Calculated properties

Task: estimate the r²SCAN result for CoPt3 (No. 221) (+0.75% axial strain in the [110] direction).
Answer: magnetization M 0.77 μ_B/atom
As measured, unstrained Co0.25Pt0.75 (Pm-3m) has a saturation moment per atom of 0.7 μB.

Q: What does HSE06 give for barium metaniobate (BaNb2O6) (No. 51) (+2.4% biaxial strain parallel to (001), zero out-of-plane strain)?
A: The calculated band gap is 3.07 eV.
In the lab, unstrained BaNb2O6 (C2221) shows a band gap of 3.77 eV (powder, diffuse reflectance).

Q: What does PBEsol give for Bi2CuAgO4 (P-6m2) (remark: doubtful)?
A: The ⟨ε_∞⟩ is 6.812 and the polarization-averaged long-wavelength refractive index is 2.610.

Q: What does MACE-MPA-0 (machine-learned potential) give for Fe4Co2PdNi (No. 99) (+2% axial strain in the [110] direction) (remark: doubtful: it relaxed to a cell whose proportions differ from the given one's by over 8%)?
A: The mean atomic volume is 12.4 Å³/atom.

Task: estimate the HSE12 result for In5AsSb4 (I-4).
Answer: calculated band gap 0.50 eV

Task: estimate the r²SCAN result for Pb5SSe4 (No. 12) ((001) biaxial strain, ε = +2%).
Answer: mean atomic volume 29.6 Å³/atom

Task: estimate the SevenNet-0 (machine-learned potential) result for Fe6CoPt2Rh (No. 99).
Answer: bulk modulus K 55 GPa

Task: estimate the GFN1-xTB (tight binding) result for CoNiSi4 (No. 59) ((100) biaxial strain, ε = +1.5%) (remark: doubtful: it relaxed to a cell whose proportions differ from the given one's by over 8%).
Answer: mean atomic volume 14.7 Å³/atom

Q: What does HSE06 give for RuIn2 (No. 140) (with the lattice vectors of RuSn2)?
A: The elastic tensor component C33 is 178.5 GPa, the elastic tensor component C44 is 71.64 GPa, the ν_VRH is 0.119, the polycrystalline longitudinal sound velocity is 4.097 km/s, the S-wave velocity of the polycrystalline material is 2.694 km/s and the elastic Debye temperature θ_D is 327.6 K.

Task: estimate the PET-OMAD-S (machine-learned potential) result for LuBi3Mo4N12 (No. 5).
Answer: mean atomic volume 15.1 Å³/atom

Q: What does SevenNet-0+D3(BJ) (machine-learned potential) give for In6Te2Se3S (P3m1)?
A: The formation enthalpy is -0.42 eV per atom.

Task: estimate the HSE06 result for Pb3Sn2SSe4 (No. 160) (-4.5% biaxial strain parallel to (0001), zero out-of-plane strain).
Answer: calculated band gap 0.00 eV

Q: What does PBEsol give for Ba2Fe13O22 (Cmce)?
A: The calculated band gap is 0.00 eV.

Task: estimate the r²SCAN result for kesterite Ag2ZnSiS4.
Answer: mean atomic volume 20.8 Å³/atom

Q: What does PBEsol give for VS (F-43m)?
A: The density of states within about 0.2 eV of the Fermi energy is 0.682 states/eV per atom, the mean Fermi speed is 3.334 10⁵ m/s, the DOS spin polarization near E_F is 22.52 %, the largest single-site spin moment (m_max) is 1.865 Bohr magnetons and the energy per atom referenced to the Pnma structure is 455.1 meV/atom.

Q: What does rMS-RPBEl give for C9Fe3O9Te2 (No. 2)?
A: The electron effective mass m* is 5.11 mₑ.